DFT results

At the PBE0@PBE level, Ge4STeSe2 (Pm) shows a calculated bandgap energy of 1.84 eV.

At the PBEsol level, anti-Ruddlesden–Popper Ca4As2O (I4/mmm) shows a calculated bandgap energy of 1.09 eV.

At the PET-OMat-S+D3(BJ) (machine-learned potential) level, GaSbSTe₂ (R3m) shows a ΔH_f of -0.20 eV/atom.

At the MACE-MPA-0 (machine-learned potential) level, HfTa₂C₃ (P3̄m1) shows an atomic volume of 11.5 Å³ per atom.

According to PBE, Cd₂Hg₂S₃Se (P3m1) has a cell length a of 4.264 Å, a c-axis lattice parameter of 13.91 Å, a mass density of 6.072 g/cc, a mean nearest-neighbor separation of 2.593 Å, a shortest center-to-vertex distance in the Hg coordination polyhedron of 2.600 Å and a d_max from Hg to its first coordination shell of 2.711 Å.

According to MACE-MPA-0 (machine-learned potential), TiNb₂Mo₅ (Cm) has a ΔH_f of -0.10 eV/atom.

According to PET-OMAD-S (machine-learned potential), Al6Sb5As (Pm) has a compression modulus of 53 GPa.

At the PET-MAD-S 1.6 (machine-learned potential) level, YMg2 (P6/mmm) shows a ΔH_f of -0.07 eV/atom. Experiment gives YMg2 (P63/mmc) a formation enthalpy of -36.01 kJ/mol, or -0.1244 eV/atom (calorimetry).

According to PBEsol, AuBiMo2O6 (Pmm2) has an atomic volume of 12.9 Å³ per atom.

At the SevenNet-0 (machine-learned potential) level, K₂TaNbS₆ (P4/mmm) shows a compression modulus of 67 GPa.

According to PBEsol, TiTa₂NbO₈ (Immm) (external pressure of 6 GPa) has an atomic volume of 11.1 Å³ per atom.

According to PBE+D4, In3Ga5TeSe7 (Cm) (+2.4% biaxial strain in the (100) plane, other dimensions held) (remark: doubtful: the gap is so narrow that the bands may be crossed or inverted) has a calculated smallest valence-to-conduction band gap at the same k-point of 0.137 eV.

According to PBEsol, gamma-silicon nitride (under biaxial strain of -0.8% in the (110) plane) has an electron effective mass m* of 0.38 m_0. When Si3N4 (amorphous) is measured, the electron mass is 0.5 m_e (film, approximate value).

At the PBE level, an atomically thin sheet of GeBiSbTe₄ (ΔL/L_0 = +2% along the in-plane direction orthogonal to a shortest lattice vector, other dimensions clamped) shows a strain energy per atom of 2.144 meV per atom and a σ_2D (uniaxial, tensile positive) of 1.593 N/m.

At the MACE-MPA-0 (machine-learned potential) level, Pd₃AgCu₂Sn₂ (Pm) shows a ΔH_f of -0.26 eV/atom.

At the PBEsol level, Cs₂Ba₂Cl₅Br (Cmmm) shows an electron effective mass m* of 0.45 m_0.

At the PBE level, LaMn₂Ge₂ (I4/mmm) shows an atomic volume of 18.3 Å³ per atom.

At the PBEsol level, HfRuTi₂O₈ (C2/m) shows a mean Ru-site bond distance (CN = 6) of 1.980 Å.

According to PET-OMAD-S (machine-learned potential), SnWO5 (Pmn21) (+0.8% uniaxial strain along [001]) has an atomic volume of 14.1 Å³ per atom.

According to r2SCAN+rVV10, RuCo3Si4 (R3) has a net magnetic moment μ of 0.16 μB/atom.

At the GLLB-SC level, ordered ZnSe₀.₄Te₀.₆ (Cm) shows a hole conductivity effective mass (directional harmonic mean) of 0.221 m_0.

At the AM05 level, HfZrGe₂O₈ (C2/m) (+1% uniaxial strain parallel to [010]) shows an electron effective mass m* of 0.32 m_0.

According to rSCAN, BaSrTi2O6 (I4mm) (remark: doubtful: it includes the strain energy of another functional's geometry) has a ΔH_f of -3.43 eV/atom.

At the PBE+D3(BJ) level, chromium trioxide (CrO₃) (Ama2) (under uniaxial strain of +3% in the [100] direction, other dimensions fixed) shows a strain energy per atom of 3.324 meV per atom and a uniaxial stress (tension positive) of 2.819 GPa.